First-principles data

crystal & space group & system & functional & remark & result & lab value \\
\hline
zinc-blende CdTe & F-43m & +1.5% biaxial strain in the (001) plane & DFT (PBEsol) & - & mean electron effective mass 0.05 m_e & unstrained CdTe (cubic, F-43m): electron mass 0.096 m_e \\
potassium magnesium hydride (KMgH$_{3}$) & Pm$\bar{3}$m & - & PBE+D3(BJ) & - & hole mass (harmonic mean over directions) 0.687 m_e & - \\
H2CdO2 & P-3m1 & - & r2SCAN0 & - & theoretical band gap 4.34 eV & H2CdO2 (P-3m1): band gap 4.45 eV (nanostructure, 40 nm, optical absorption) \\
L12 scandium trialuminide & Pm$\bar{3}$m & lattice fixed to that of ScGa$_{3}$ & DFT (r2SCAN) & - & electrons' mean free path at 300 K 23.29 nm & - \\
zinc-blende AlP & F-43m & +3.6% shear strain between [110] and [001] & PBEsol+D3(BJ) & - & theoretical band gap 1.20 eV & unstrained AlP (zincblende, F-43m): band gap 2.42 eV (300 K, indirect) \\
rhombohedral antimony & - & uniaxial strain ε = +0.5% along [1$\bar{1}$00] & PBE+D3(BJ) & - & volume 29.7 Å³/atom & unstrained Sb (R-3m): volume 30.21 Å³/atom (299 K, diffraction) \\
cubic Laves phase LaAl2 & Fd-3m & - & DFT (PBEsol) & without LO-TO splitting & highest zone-center phonon frequency 329 cm-1 & - \\
NiAs-type nickel bismuthide & - & - & DFT (PBEsol) & - & elastic constant C13 83.59 GPa; elastic constant C33 156.8 GPa; elastic constant C44 55.86 GPa; Poisson's ratio (Hill average) 0.317; longitudinal speed of sound in a polycrystal 3.736 km/s; transverse speed of sound in a polycrystal 1.933 km/s & - \\